Calculated properties

Formula & Symmetry & Case & Theory & Remark & Result & observed \\
\hline
tetragonal Cs2ZnF5 (cesium zinc fluoride) & No. 123 & ε_biax = +2% in the (001) plane & MS-PBEl & doubtful: the average over energy may be far from the value at the Fermi level itself, and can even change the other way & density of states within about 0.2 eV of the Fermi level 0.895 states/eV per atom & - \\
ZrRhAl5 & P4/mmm & - & r2SCAN & - & phonon-limited resistivity at 300 K 10.9 μΩ cm & - \\
RbMgH2F & P4/mmm & - & PET-MAD-S 1.6 (machine-learned potential) & without LO-TO splitting & top optical phonon 1052 cm-1 & - \\
cubic AlN (aluminum nitride) & No. 225 & - & PBEsol & - & energy relative to the wurtzite structure 102.5 meV/atom & - \\
MnCuAl2 & P4/mmm & - & HSE06 & - & net moment 0.84 μB/atom & - \\
orthorhombic ZnTiO3 (zinc metatitanate) & No. 36 & under uniaxial strain of +3% in the [010] direction & r2SCAN & - & volume 10.7 Å³/atom & - \\
SeF4 & P21 & at 2 GPa & rVV10 & doubtful & volume 14.1 Å³/atom & - \\
In3AlSb4 & Amm2 & - & PET-OMat-S (machine-learned potential) & - & energy of formation -0.11 eV/atom & - \\
CsRbTeSe & P3m1 & - & N12-SX & - & volume 47.1 Å³/atom & - \\
monoclinic RbKAuAs (rubidium potassium gold arsenide) & No. 11 & - & r²SCAN+D4 & doubtful: it includes the strain energy of another functional's geometry & energy of formation -0.58 eV/atom & - \\
tetragonal Mn2OSe & No. 122 & in the unit cell of Cd2OSe & r2SCAN & - & largest spin moment on one atom 4.372 μB & - \\
tetragonal Y2ZrP3 (yttrium zirconium phosphide) & No. 139 & ε_biax = -0.5% in the (001) plane & PET-OMat-S (machine-learned potential) & - & volume 20.9 Å³/atom & - \\
orthorhombic CsRbAuAs (cesium rubidium gold arsenide) & No. 40 & - & PET-MAD-S 1.6 (machine-learned potential) & - & energy of formation -0.60 eV/atom & - \\
rhombohedral GaInSSe & No. 160 & - & PET-OMat-S (machine-learned potential) & - & shear modulus (Hill average) 7.75 GPa; Young's modulus (Hill average) 20.90 GPa; elastic constant C11 64.22 GPa; elastic constant C12 38.47 GPa; elastic constant C13 10.64 GPa; elastic constant C33 17.79 GPa & - \\
hexagonal BaAgSn intermetallic & No. 194 & - & SOGGA & - & density of states within about 0.2 eV of the Fermi level 1.155 states/eV per atom & - \\
monoclinic Ca4SeSF4 & No. 12 & - & PBEsol & - & volume 17.5 Å³/atom & - \\
triclinic MgAl2SeS2Te & No. 1 & - & r2SCAN & - & energy of formation -1.16 eV/atom & - \\
tetragonal AlGa2Ge (aluminum gallium germanide) & No. 123 & - & r2SCAN & - & density of states within about 0.2 eV of the Fermi level 0.355 states/eV per atom; Drude plasma energy (mean over directions) 11.50 eV; Drude plasma energy (in the basal plane) 11.14 eV; Drude plasma energy (along c) 12.19 eV; resistivity times mean free path, ρλ (mean over directions) 6.008 10⁻¹⁶ Ω m²; resistivity times mean free path, ρλ (in the basal plane) 6.360 10⁻¹⁶ Ω m² & - \\
Cs6Au2I3Br & C2 & - & r2SCAN & - & mean electron mass 0.69 m_e & - \\
orthorhombic Ba2CuNiGe6 (barium copper nickel germanide) & No. 38 & pressurized to 2 GPa & MACE-MPA-0 (machine-learned potential) & - & lowest optical phonon at the zone centre (negative if imaginary) 68.66 cm⁻¹ & - \\
tetragonal TiSiO4 (titanium orthosilicate) & No. 82 & +3% biaxial strain parallel to (001), zero out-of-plane strain & MS-B86bl & - & energy relative to the unstrained cell 24.71 meV/atom; mean in-plane stress, positive in tension 6.259 GPa & - \\
Pb4SeTe3 & P4/mmm & - & r2SCAN & without LO-TO splitting & top optical phonon 114 cm-1 & - \\
CuAuCdGeS3Te & P1 & at 1 GPa & HSE06 & - & calculated smallest direct gap 0.948 eV & - \\
zinc silicate-III & No. 62 & ε_biax = +1% in the (010) plane & PBEsol & without LO-TO splitting & top optical phonon 995 cm-1 & - \\
rhombohedral InAlAsSb & No. 160 & - & TM & doubtful: it includes the strain energy of another functional's geometry & energy of formation -0.09 eV/atom & - \\
chalcopyrite CuInS2 & I-42d & at 4.5 GPa & mBJ & - & calculated band gap 0.86 eV & CuInS2 (chalcopyrite, I-42d) at ambient pressure: band gap = 1.55 eV (single crystal, optical absorption) \\
LiBeAs & P63mc & - & HSE12 & - & calculated smallest direct gap 2.717 eV & - \\
tetragonal Ba3Ca intermetallic & No. 123 & - & r2SCAN & - & energy of formation 0.03 eV/atom & - \\
cubic ScCuIn intermetallic & No. 216 & - & HSE06 & without LO-TO splitting & top optical phonon 212 cm-1 & - \\
tetragonal Mg3Cu2Sn intermetallic & No. 123 & - & PET-OMAD-S (machine-learned potential) & - & shear modulus (Hill average) 20.40 GPa; Young's modulus (Hill average) 54.83 GPa; elastic constant C11 85.95 GPa; elastic constant C12 45.22 GPa; elastic constant C13 47.10 GPa; elastic constant C33 76.19 GPa & - \\
rhombohedral InAl4P4As & No. 160 & under uniaxial strain of +1% in the [1-100] direction & MACE-MPA-0 (machine-learned potential) & - & volume 22.4 Å³/atom & - \\
cubic Ba2ZnSeO6 & No. 225 & ε_biax = +2.4% in the (001) plane & r²SCAN+D3(BJ) & - & calculated band gap 0.33 eV & - \\